Cs7Cu7O12(O2)2 [Cmcm] by r²SCAN+U => volume 24.5 Å³ per atom
ZnInVO4F2 [Pna21] by HSE06 => volume 12.8 Å³ per atom
Ba2Pb [Fm-3m] by r2SCAN => volume 50.9 Å³ per atom
B1 S1 [No. 194] by optB86b-vdW => volume 13.7 Å³ per atom
Li5Al3B2Te10 [I-4] by B3LYP => volume 28.4 Å³ per atom
As4 Cd2 Ge1 [No. 62] by r²SCAN+rVV10 => volume 24.3 Å³ per atom; vs lab value: volume 24.12 Å³/atom (diffraction)
Ti4O7 [C2/m] by r2SCAN => volume 10.9 Å³ per atom; vs lab value: Ti4O7 (P-1): volume 10.57 Å³/atom (diffraction)
Ba2 O6 Te1 Zn1 [No. 166] by r²SCAN+rVV10 => volume 13.9 Å³ per atom
Bi1 O2 [No. 194], non-spin-polarized by r2SCAN => volume 36.1 Å³ per atom; vs lab value: Bi1 O2 (P21/m): volume 23.80 Å³/atom (298 K, diffraction)
B1 Be1 Ir1 [No. 62] by HSE06 => volume 9.9 Å³ per atom
O5 P1 Ta1 [No. 9] by r2SCAN => volume 12.7 Å³ per atom; vs lab value: O5 P1 Ta1 (P21/c): volume 14.08 Å³/atom (diffraction)
Cs2 Ge1 O4 Sr1 [No. 14] by r2SCAN => volume 20.2 Å³ per atom
Mg5 Se16 Zn3 [No. 148] by r²SCAN+rVV10 => volume 21.6 Å³ per atom
SnWO4 [P21/m] by r²SCAN+rVV10 => volume 17.7 Å³ per atom; vs lab value: SnWO4 (Pnna): volume 13.65 Å³/atom (diffraction)
paramontroseite VO$_2$ [No. 62] by r²SCAN+U => volume 10.7 Å³ per atom; vs lab value: volume 11.21 Å³/atom (diffraction)
BaZr4(PO4)6 [R-3] by r2SCAN => volume 15.0 Å³ per atom; vs lab value: volume 14.77 Å³/atom (diffraction)